crystal & space group & system & functional & result & observed \\
\hline
wurtz-stannite AgCd$_2$GaSe$_4$ & - & neutral Se vacancy defect (site 2 of 3), 32 atoms per supercell & DD-PBE0 & calculated widest gap near the Fermi level 1.460 eV; calculated gap between filled and empty levels 1.460 eV & undoped AgCd2GaSe4 (Pmn21): band gap = 1.7 eV (293 K, optical absorption edge) \\
KNa$_2$BiBr$_6$ & R3 & neutral K self-interstitial, 30-atom supercell, elemental reference states & r²SCAN & formation energy -0.94 eV & - \\
ScAuSi (11$\bar{2}$0) surface & P$\bar{6}$m2 & 6.3 Å thick film & GGA-PBEsol & density of states within about 0.2 eV of the Fermi level 0.548 states/eV per atom & - \\
ZrNiSi & Imm2 & neutral C interstitial, 24 atoms per supercell & vdW-DF-C09 & density of states within about 0.4 eV of the Fermi level 0.543 states/eV per atom & - \\
Pd$_2$Au$_3$In$_8$ & Cmmm & - & r²SCAN & lattice constant a 9.290 Å; lattice constant b 13.07 Å; lattice constant c 4.670 Å; density 10.09 g/cm³; mean distance to the nearest neighbour 2.780 Å; shortest distance between two atoms 2.730 Å & - \\
Cu$_6$Zn & R$\bar{3}$ & - & r²SCAN & formation energy -0.04 eV/atom & - \\
Rb2SrSn2Se4 & C2/m & (100) surface, 7.9 Å film & LDA & calculated band gap 1.33 eV & - \\
S & P3$_2$21 & substitutional Ag, 1/54 substitution & GGA-PBEsol & net spin moment of the cell 1 μB; largest spin moment on one atom 0.135 μB & - \\
BaO$_3$ (010) surface & Aea2 & 10.7 Å thick film & GGA-PBEsol & ionization potential 4.47 eV & - \\
Hf3ZrCo4 & R-3m & - & PBEsol+DMFT & largest lasting moment of a d shell in the paramagnet 0.548 μB; largest instantaneous moment of a d shell 1.510 μB & - \\
TiPt$_2$Ga & Pmmn & neutral antisite Ga on the Ti sublattice, 32 atoms per supercell & GGA-PBEsol & density of states within about 0.4 eV of the Fermi level 0.548 states/eV per atom & - \\
BaRh$_4$Si$_4$ & I4/m & Ge substituting for Si, 1/12 substitution & HSE & density of states within about 0.4 eV of the Fermi level 0.277 states/eV per atom & - \\